Computed values

When Fe2NiGa (F-43m) is measured, the saturation moment per atom is 1.222 μB (inverse Heusler, Hg2CuTi type, SQUID magnetometry). cubic intermetallic Fe2NiGa (space group F-43m) was studied in PBEsol+SOC, where its magnetic moment equals 1.2 μB per atom. LaTaO4 (space group I41/a) (at 1.5 GPa) was studied in PBEsol+SOC, where its computed band gap equals 4.6 eV. ScIrCoIn (space group F-43m) was studied in PET-OMat-S (machine-learned potential), where its lowest optical phonon at the zone centre (negative if imaginary) equals 145.3 cm⁻¹. Within optB88-vdW, tetragonal intermetallic Hg5Cu (space group P4/mmm) is found to have a density of states within about 0.2 eV of the Fermi level of 0.332 states/eV per atom. Within PET-OMAD-S (machine-learned potential), rhombohedral Al4CdAs4Te (space group R3m) is found to have a volume of 25 Å³ per atom. monoclinic Hf2SrBa3Se6S2 (space group C2) was studied in DFT-r2SCAN (remark: doubtful), where its hole mass (harmonic mean over directions) equals 1.546 m_e. tetragonal intermetallic LuScTi4Co6 (space group I4/mmm) was studied in PBEsol+DMFT, where its largest lasting moment of a d shell in the paramagnet equals 0.408 μB, its largest instantaneous moment of a d shell equals 1.617 μB and its mass enhancement of the quasiparticles equals 1.613. Within DFT-PBEsol, rhombohedral strontium titanium chloride (SrTiCl6) (space group R-3m) is found to have a static dielectric constant of 6.